Calculated properties

compound; symmetry; case; method; calculated band gap [eV]; observed
1T-Te2Ti; P-3m1, No. 164; +1% uniaxial strain along [11-20]; HSE06+D3(BJ); 0.0; unstrained Te2Ti (P-3m1): band gap 0 eV (metallic, no gap)
CuSnU; P63/mmc, No. 194; +3% biaxial strain in the (0001) plane, other dimensions held; PBEsol+SOC; 0.0; unstrained CuSnU (CaIn2 type, P63/mmc): band gap 0 eV (a metal, no gap)